First-principles data

L12 TiPd₃, uniaxial [001] strain of -0.8%; MEAM (force field); V/N: 14.9 Å^3/atom [expt.: unstrained TiPd3 (Pm-3m): volume 13.94 Å³/atom (diffraction)]
fcc metallic silver; MS2 (remark: doubtful); D(E) averaged from about 0.2 eV below to about 0.2 eV above EF: 0.262 states/eV per atom